{"compound": "WSSe", "system": "ultrathin sheet, strained +0.8% along both in-plane axes", "method": "Stillinger-Weber (force field)", "remark": "without LO-TO splitting", "highest zone-center phonon [cm⁻¹]": 483}
{"compound": "ScGaAlN3", "space_group": "I4mm", "system": "on the lattice of ScInAlN3", "method": "PW91", "computed band gap [eV]": 0.93}
{"compound": "InGa₂N₃", "space_group": "C222", "method": "PET-OMat-S (machine-learned potential)", "volume [Å³ per atom]": 13.1}
{"compound": "AgHg₂GaS₄", "space_group": "Pmn2₁", "method": "r2SCAN meta-GGA", "formation energy [eV per atom]": -0.41}
{"compound": "TaNbC2", "space_group": "Pmm2", "system": "on the lattice of TaNbN2", "method": "DFT (PBEsol)", "mean distance to the nearest neighbour [Å]": 2.213, "mean distance from the C site to its 6 nearest neighbours [Å]": 2.215}
{"compound": "SnSi3O8", "space_group": "C2", "method": "DFT (PBEsol)", "remark": "doubtful", "electron effective mass [electron masses]": 0.75}
{"compound": "Zn₂SeTe", "space_group": "P3m1", "system": "-1.5% biaxial strain parallel to (112̄0), zero out-of-plane strain", "method": "DFT (PBEsol)", "remark": "without LO-TO splitting", "highest zone-center phonon [cm⁻¹]": 227}
{"compound": "MnVP₂", "space_group": "P3̄m1", "method": "SevenNet-0 (machine-learned potential)", "remark": "doubtful: it relaxed to a cell whose proportions differ from the given one's by over 8%", "lowest optical phonon at the zone centre (negative if imaginary) [cm⁻¹]": 136.6}
{"compound": "Sn₃Ge₂Si", "space_group": "P3m1", "method": "PET-OMat-S (machine-learned potential)", "shear modulus (Hill average) [GPa]": 25.40, "Young's modulus (Hill average) [GPa]": 64.18, "elastic constant C11 [GPa]": 80.48, "elastic constant C12 [GPa]": 26.87, "elastic constant C13 [GPa]": 25.05, "elastic constant C33 [GPa]": 92.36}
{"compound": "PbAl₂TiO₆", "space_group": "R32", "method": "DFT (PBE)", "hole mass (harmonic mean over directions) [m_e]": 1.757}
{"compound": "YAg2", "space_group": "P6/mmm", "method": "r2SCAN meta-GGA", "remark": "without LO-TO splitting", "highest zone-center phonon [cm⁻¹]": 165}
{"compound": "Si₂GeSn", "space_group": "P3m1", "method": "DFT (PBE)", "lattice constant a [Å]": 4.092, "lattice constant c [Å]": 6.818, "density [g/cm³]": 4.157, "mean distance to the nearest neighbour [Å]": 2.477}
{"compound": "Mn", "space_group": "Im-3m", "method": "DFT (PBE)", "remark": "not the ground state", "elastic constant C12 [GPa]": 241.8, "elastic constant C44 [GPa]": 140.1, "largest spin moment on one atom [μB]": 0.812, "expt.": "Mn (I-43m): ordered moment = 0.6 μB (for Mn)"}
{"compound": "HfZrSi₂O₈", "space_group": "C2/m", "method": "MACE-MPA-0 (machine-learned potential)", "formation energy [eV per atom]": -3.03}
{"compound": "SrCaZrMnO₆", "space_group": "Pmmm", "method": "SCAN", "computed band gap [eV]": 0.84}
{"compound": "Cu3Au-type TaIr₃", "method": "DFT (PBE)", "density [g/cm³]": 20.86, "mean distance to the nearest neighbour [Å]": 2.773, "lattice constant a [Å]": 3.921, "mean distance from the Ir site to its 12 nearest neighbours [Å]": 2.773, "expt.": "density = 20.6 g/cm³ (approximate), a = 3.886 Å (diffraction)"}
{"compound": "NaSn3", "space_group": "Pm-3m", "system": "+2.4% uniaxial strain along [001]", "method": "DFT-LDA", "density of states within about 0.2 eV of the Fermi level [states/eV per atom]": 0.415, "uniaxial stress, positive in tension [GPa]": 0.566}
{"compound": "Pt₃Al", "space_group": "P4/mbm", "method": "DFT (PBEsol)", "volume [Å³ per atom]": 14.5}
{"compound": "HfCrN₂", "space_group": "P3m1", "system": "at the lattice parameters of HfWN₂", "method": "DFT (PBEsol)", "mean distance to the nearest neighbour [Å]": 2.001, "mean distance from the Cr site to its 4 nearest neighbours [Å]": 1.996}
{"compound": "NiAs-type titanium monoarsenide", "system": "starting model isostructural with NiAs", "method": "DFT (PBE)", "formation energy [eV per atom]": -0.91}
{"compound": "tungsten(IV) sulfide", "system": "ultrathin sheet", "method": "DFT (PBE)", "lattice constant a [Å]": 3.186, "mean distance to the nearest neighbour [Å]": 2.420, "height between the outermost atoms [Å]": 3.146, "shortest distance from S to its first shell of neighbours [Å]": 2.420, "longest distance from S to its first shell of neighbours [Å]": 2.420}
{"compound": "trilithium tantalate", "space_group": "Pmn2₁", "system": "+0.5% [001] uniaxial strain", "method": "HSE06 hybrid DFT", "computed band gap [eV]": 7.03, "expt.": "unstrained Li3TaO4 (alloy, Fm-3m): band gap = 4.65 eV"}
{"compound": "In₄Al₂P₃Sb₃", "space_group": "Cm", "system": "+1.2% [100] uniaxial strain", "method": "r2SCAN meta-GGA", "longest distance from P to its first shell of neighbours [Å]": 2.611, "mean transverse strain [%]": -0.323}
{"compound": "51R-SiC", "space_group": "R3m", "system": "+1.5% biaxial strain in the (0001) plane, other dimensions held", "method": "DFT (PBEsol)", "computed band gap [eV]": 1.82, "expt.": "unstrained SiC (4H, P63mc): band gap = 3.26 eV (indirect)"}
{"compound": "BiRuO₃", "space_group": "R3c", "method": "DFT (PBE)", "lowest optical phonon at the zone centre (negative if imaginary) [cm⁻¹]": 74.55}
{"compound": "BiSb₃S₆", "system": "ultrathin sheet, +1% in-plane uniaxial strain perpendicular to the shortest lattice vector", "method": "DFT (PBE)", "remark": "doubtful", "electron affinity [eV]": 3.85}
{"compound": "α-lithium iron(II) phosphate", "method": "LDA+U", "remark": "not the ground state", "largest spin moment on one atom [μB]": 3.659, "expt.": "ordered moment = 4.09 μB (olivine, orthorhombic, for Fe, quoted from earlier work)"}
{"compound": "Ge₂BiSb₃Te₈", "space_group": "Pm", "system": "(001) biaxial strain, ε = -2.4%", "method": "rev-vdW-DF2", "lattice constant a [Å]": 7.271, "lattice constant b [Å]": 4.199, "lattice constant c [Å]": 14.35, "density [g/cm³]": 6.693, "mean distance to the nearest neighbour [Å]": 2.965, "shortest distance from Te to its first shell of neighbours [Å]": 2.818}
{"compound": "Hg₂ZnTe₃", "space_group": "C2", "system": "+0.5% [100] uniaxial strain", "method": "DFT (PBE)", "remark": "without LO-TO splitting", "highest zone-center phonon [cm⁻¹]": 182}
{"compound": "Sn₂FeNbO₆", "space_group": "Pmm2", "system": "-0.8% [010] uniaxial strain", "method": "rev-vdW-DF2", "largest spin moment on one atom [μB]": 3.877, "energy relative to the unstrained cell [meV/atom]": 0.309, "uniaxial stress, positive in tension [GPa]": -0.855}
{"compound": "In₄Se₃S", "space_group": "P3m1", "method": "PBE+D3(BJ)", "formation energy [eV per atom]": -0.50}
{"compound": "rock-salt HfC", "space_group": "Fm-3m", "method": "PET-OMat-S (machine-learned potential)", "volume [Å³ per atom]": 12.5}